Computed values

We ran GW (G₀W₀@PBE) on hexagonal Sc₂CuAgO₄ [P6̄m2] and found that its calculated band gap is 2.9 eV.
We ran M11-L on tetragonal VRh [P4/mmm] and found that its density of states N(E) averaged over approximately EF ± 0.2 eV is 1.125 states/eV per atom and its Fermi-surface average of vF is 4.283 10⁵ m/s.
We ran PBEsol on monoclinic NbRu₃O₈ [C2/m] (under 5 GPa) and found that its volume is 11 Å³/atom.
When orthorhombic CuGaSiSe₄ [Aem2] is calculated with B1WC, the calculated band gap is 1.4 eV.
We ran PBEsol on InAl5AsSb5 [P3m1] and found that its formation energy per atom is -0.1 eV per atom.
When trigonal ordered In₀.₅Ga₀.₅P [P3m1] ((0001)-plane biaxial strain: +3%) is calculated with GLLB-SC, the harmonic average of the effective mass of holes over crystal directions is 0.247 m0.
When rhombohedral RuPt₂AgRh₄ [R3̄m] is calculated with PBEsol, the net magnetic moment μ is 0.4 μB per atom.
We ran rev-vdW-DF2 on orthorhombic OF₂ [Pnma] (under 6 GPa) and found that its volume is 11 Å³/atom.
We ran vdW-DF2 on PtAuO2 [P2/m] and found that its volume is 16 Å³/atom.
We ran HSE06+D3(BJ) on trigonal Sn₃S₂Te₄ [P3m1] (uniaxial strain ε = +1.5% along [112̄0]) and found that its density of states N(E) averaged over approximately EF ± 0.2 eV is 0.164 states/eV per atom.
When tetragonal SrScSb [I4/mmm] is calculated with LDA (remark: doubtful: it includes the strain energy of another functional's geometry), the formation energy per atom is -0.9 eV per atom.
We ran r²SCAN on α-NbPt₃ ((001)-plane biaxial strain: -0.5%) and found that its calculated band gap is 0.0 eV.
We ran HSE06 on hexagonal ordered Cs₀.₅Rb₀.₅LaO₂ [P6̄m2] and found that its unit cell dimension a is 3.742 Å, its c-axis lattice parameter is 13.45 Å, its theoretical density is 5.704 g/cm³, its average nearest-neighbor distance ⟨dNN⟩ is 2.614 Å, its smallest first-neighbour distance of oxygen is 2.461 Å and its longest O–neighbour distance in the first coordination sphere is 2.462 Å.
We ran MGGAC on SrMnCl4 [P2/m] (on the lattice of CaMnCl4) and found that its net magnetic moment μ is 0.8 μB per atom.
We ran vdW-DF2 on SrGeS3 [Pm-3m] and found that its compression modulus is 46 GPa.
When tetragonal In₂Te₃ [I4₁md] is calculated with vdW-DF2, the calculated minimum direct band gap is 0.789 eV. In experiments on In2Te3 (F-43m), the smallest direct gap is 1.14 eV (298 K).
When cubic LaPt₃ [Pm3̄m] is calculated with HSE06, the calculated band gap is 0.0 eV.
We ran HSE06 on perovskite RbCaH₃ ((001)-plane biaxial strain: +2.4%) (remark: doubtful) and found that its harmonic average of the effective mass of holes over crystal directions is 1.911 m0.
When Ge2Mg2S3Te [Cm] is calculated with PET-MAD-S 1.6 (machine-learned potential), the Voigt–Reuss–Hill shear modulus is 28.43 GPa, the Hill-averaged Young's modulus is 71.00 GPa, the Poisson's ratio νH in the Hill approximation is 0.248, the longitudinal sound velocity vl (polycrystalline) is 4.618 km s⁻¹, the vt (polycrystal) is 2.672 km s⁻¹ and the elastic-constant Debye temperature TD is 316.2 K.
We ran r2SCAN+D3(BJ) on CO₂-III [Cmce] and found that its Voigt–Reuss–Hill shear modulus is 4.97 GPa, its Hill-averaged Young's modulus is 12.72 GPa, its energy per atom referenced to the Pnma structure is -3.98 meV atom⁻¹ and its Poisson's ratio νH in the Hill approximation is 0.281. Experiment gives CO2 (Pa-3) a Poisson's ratio of 0.26 (80 K). Experiment gives CO2 (solid, Pa-3) a Young's modulus of 13.12 GPa (80 K).
We ran PBEsol on rhombohedral Cd₃PbS₂Te₂ [R3m] and found that its formation energy per atom is -0.4 eV per atom.
We ran PBEsol+SOC on MnBi2AlO6 [R3] and found that its density of states N(E) averaged over approximately EF ± 0.2 eV is 0.305 states/eV per atom, its largest local magnetic moment (spin contribution) is 3.553 Bohr magnetons and its maximum absolute site-resolved orbital moment m_orb is 0.016 Bohr magnetons.
We ran HSE06 on Ta3Ti2W3 [Immm] and found that its calculated band gap is 0.0 eV.
We ran r²SCAN on rhombohedral CrTi₂NbN₄ [R3m] and found that its theoretical density is 6.347 g/cm³, its average nearest-neighbor distance ⟨dNN⟩ is 2.109 Å, its unit cell dimension a is 3.012 Å, its c-axis lattice parameter is 29.63 Å and its average distance from the Ti site to its 6 nearest neighbors is 2.120 Å.